Simulation summary

[HSEsol] CsBr (cesium bromide), slab cut parallel to the (101̄0) plane, about 13 Å thick, with Rb for the outermost Cs: theoretical minimum vertical band gap = 4.977 eV
[SOGGA] Ga2AlNP2 (I-4m2), (100) surface, 3.6 Å film (remark: doubtful: it includes the strain energy of another functional's geometry): γ_surf = 0.71 J m-2
[AM05] HfInSe2 (R3m), neutral Hf vacancy, 28-atom cell: DOS within ~0.4 eV of E_F = 0.276 states/eV per atom
[r²SCAN+SOC] LuSn2 (Cmcm), (001) surface, 6.4 Å film: theoretical bandgap = 0.00 eV
[CHGNet 0.3.0 (machine-learned potential)] (010) AgCu₆ surface (Immm), 3.5 Å film: γ_surf = 1.07 J m-2
[HSE] LaScZn₄ (F4̄3m), Y_Sc, 1 in 4: DOS within ~0.4 eV of E_F = 0.496 states/eV per atom
[HSE] SnO₂ (tin dioxide) (P6₃/mmc): volume per atom = 28.4 A^3/atom [lab value: SnO2 (P42/mnm): volume 11.91 Å³/atom (diffraction)]
[GGA-PBEsol] In₂PSb (P3̄m1), V_P× (site 1 of 2), 36-atom cell, from the pure elements (remark: doubtful): formation energy E_f = 0.67 eV
[GGA-PBEsol] ZrCo₄Pd (F4̄3m), Zr_Pd×, 24-atom cell: DOS within ~0.4 eV of E_F = 1.261 states/eV per atom, spin polarisation in the vicinity of the Fermi level = -55.76 %, M_tot per cell = 18.06 Bohr magnetons, maximum local spin moment = 1.283 Bohr magnetons
[BEEF-vdW] Ba₂ZnAl₂ (C2/m), Hg_Zn, 1 in 7: DOS within ~0.4 eV of E_F = 0.766 states/eV per atom
[DFT-LDA] LiNbO3-type ZnGeO3 (R3c), Ga substituting for Zn, 1 in 8 (remark: doubtful: it includes the strain energy of another functional's geometry): ΔE_sub = 0.36 eV
[HSE] RhPd₄Ni₄ (I4/mmm) (remark: doubtful: it includes the strain energy of another functional's geometry): E_f = -0.14 eV per atom
[AK13] wolframite-type magnesium tungstate, Rh_W, 1 in 8: M_tot per cell = 2.999 Bohr magnetons, maximum local spin moment = 1.304 Bohr magnetons
[HSE] Ni3InAl2 (P4/mmm), (110) surface, 8.3 Å film: DOS within ~0.2 eV of E_F = 0.328 states/eV per atom
[HSE] Ti3TaIn2C2 (P3m1): DOS within ~0.4 eV of E_F = 0.267 states/eV per atom
[GGA-PBEsol] Y₂Cu₃GaGe₄ (P4̄m2), Ge_Cu× (4-fold site), 30-atom cell: DOS within ~0.4 eV of E_F = 0.339 states/eV per atom